Simulation summary

barium yttrium manganese phosphide (BaYMn4P4) in P4/mmm, neutral barium antisite on the yttrium site, 40-atom host supercell, chemical potentials taken from the elemental phases / LDA (remark: doubtful: it includes the strain energy of another functional's geometry) / formation energy E_f: 1.54 eV
AgSbGa2S5, ruthenium replacing antimony in a sheet, 1 out of 4 / r²SCAN / calculated highest occupied to lowest unoccupied eigenvalue gap: 0.000 eV
Na2TiTeO6 in R3 / PBEsol / V/N: 12.5 Å³/atom
V2MoO6 in P42/mnm, (101) surface, 8.1 Å film / PBEsol / surface energy γ: 1.10 J m-2
Nb2CN in Cmc2_1, sulfur replacing nitrogen, 1 out of 8 / LDA / N(E) within ~0.4 eV of EF: 0.502 states/eV per atom
Sr4GeS5 in I4, neutral sulfur vacancy defect (5-fold site), 40-atom host supercell, chemical potentials taken from the elemental phases / LAK (remark: doubtful: it includes the strain energy of another functional's geometry) / formation energy E_f: 3.99 eV
Ga2Al3N5 in R3m, neutral N vacancy (site 5 of 5), 40-atom cell / HSE03 (remark: doubtful: the moment doesn't fit the electron count, so bands are partly filled on this k-mesh) / calculated maximum gap around the Fermi energy: 2.591 eV / calculated highest occupied to lowest unoccupied eigenvalue gap: 0.000 eV / net μ_spin per cell: 0.750 Bohr magnetons / max. atomic spin moment ms: 0.033 Bohr magnetons; vs experiment: Ga2Al3N5 (alloy, P63mc): band gap 5.0 eV (film, 10 K, band-edge photoluminescence peak)
Sc3RhGaAl2Ge2 in Amm2 / HSE06 / V/N: 17.3 Å³/atom
WGeAs in C2/m, (110) surface, 12.1 Å film / HISS+SOC / vacuum work function: 5.12 eV
ScPt2Si in Cmcm / PBEsol / formation energy: -1.19 eV atom⁻¹
copper cadmium gallium sulfide (CuCd2GaS4) in Cm, (010) surface plane, 7.8 Å thick layer / r²SCAN / ⟨dNN⟩: 2.297 Å / separation of the film's two opposite outermost atomic planes: 6.842 Å / shortest interatomic distance: 2.198 Å
strontium cobalt nickel phosphide (SrCoNiP2) in I-4m2, neutral nickel antisite on the cobalt site, 25-atom supercell / PBEsol+DMFT / largest long-lived d-shell local moment in the paramagnetic state: 0.278 Bohr magnetons / maximum instantaneous local moment of a d shell: 1.408 Bohr magnetons
neptunium ruthenium silicide (NpRu2Si2) in I4/mmm, (100) surface plane, 4.1 Å thick layer / r²SCAN (remark: doubtful: it includes the strain energy of another functional's geometry) / surface energy γ: 2.26 J m-2
intermetallic CaCuAl in I4/mmm, (100) surface plane, 8.6 Å thick layer / PBEsol / surface energy γ: 1.02 J m-2
hafnium tantalum selenide (Hf3TaSe8) in P-3m1, neutral tantalum antisite on the hafnium site (site 2 of 2), 36-atom supercell / r2SCAN+D3(BJ) / mean radial shift ⟨Δr⟩ of the defect's first neighbours (negative if inward): -0.042 Å / largest atomic shift in the host crystal: 0.047 Å
cobalt aluminum germanide (Co4Al3Ge) in Pmmm, iron replacing cobalt (next to 8 Al), 1 out of 16 / MACE-MPA-0 (machine-learned potential) / energy of substitution: 0.28 eV
Ca3SiO in Imma, iridium replacing calcium (10-fold site), 1 out of 18 / HSE06 / calculated highest occupied to lowest unoccupied eigenvalue gap: 0.000 eV
vanadium cadmium chloride (V2CdCl6) in C2/m, free-standing 2D crystal, number of layers: 1 / HSE06 (remark: not the ground state) / ionization energy: 6.46 eV
Ga2Al2As3Sb in Cm / r²SCAN / cell length a: 7.090 Å / b-axis lattice constant: 4.094 Å / unit-cell edge length c: 26.88 Å
Sr2FeTaO6 in P21/c, (010) surface, 11.2 Å film / PBEsol (remark: not the ground state) / ionization energy: 4.73 eV
tin selenide (SnSe5) in C2/m / rVV10 / formation energy: -0.06 eV atom⁻¹
Mg4AgCu in I422, (100) surface, 13.0 Å film / HISS (remark: doubtful: it includes the strain energy of another functional's geometry) / surface energy γ: 1.00 J m-2
In4Ga2P5As in Cm, selenium replacing phosphorus (site 2 of 5), 1 out of 15 / r²SCAN / cell length a: 13.53 Å / b-axis lattice constant: 4.148 Å / unit-cell edge length c: 11.58 Å / average bond length at the dopant site (4 nearest neighbors): 2.672 Å / atomic volume change ΔΩ/Ω0: 1.339 %
Ge2SbS3 in P2_1/m, free-standing 2D crystal, 2 monolayers / rVV10 (remark: doubtful) / vacuum work function: 5.31 eV
BeCu2SiSe4 in I-42m / r²SCAN / cell length a: 5.314 Å / unit-cell edge length c: 11.17 Å
intermetallic TiPd3 in I4/mmm / HSE06 (remark: doubtful: it includes the strain energy of another functional's geometry) / formation energy: -0.74 eV atom⁻¹; vs experiment: TiPd3 (P63/mmc): formation enthalpy -260 kJ/mol (powder, direct synthesis calorimetry)
MoSi2-type Ti2Pd, ruthenium replacing titanium, 1 out of 18 / LDA (remark: doubtful: it includes the strain energy of another functional's geometry) / energy of substitution: 0.55 eV
Ra2TeH2 in I4/mmm / PET-MAD-S 1.6 (machine-learned potential) / bulk modulus K: 29 GPa
manganese hafnium antimonide (MnHfSb2) in P-3m1, (10-10) surface plane, 3.4 Å thick layer / HSE06 / vacuum work function: 4.74 eV
scandium hafnium nitride (Sc4HfN5) in Immm, (010) surface plane, 4.5 Å thick layer / PET-OMAD-S (machine-learned potential) / surface energy γ: 1.38 J m-2
vanadium selenide (V2Se3) in P-1, (100) surface plane, 12.3 Å thick layer / r²SCAN (remark: not the ground state) / ⟨dNN⟩: 2.437 Å / separation of the film's two opposite outermost atomic planes: 12.59 Å / shortest interatomic distance: 2.310 Å
InGaSe2 in P-6m2, S substituting for Se (site 2 of 4), 1 in 24 / PET-OMat-S+D3(BJ) (machine-learned potential) / energy of substitution: -0.19 eV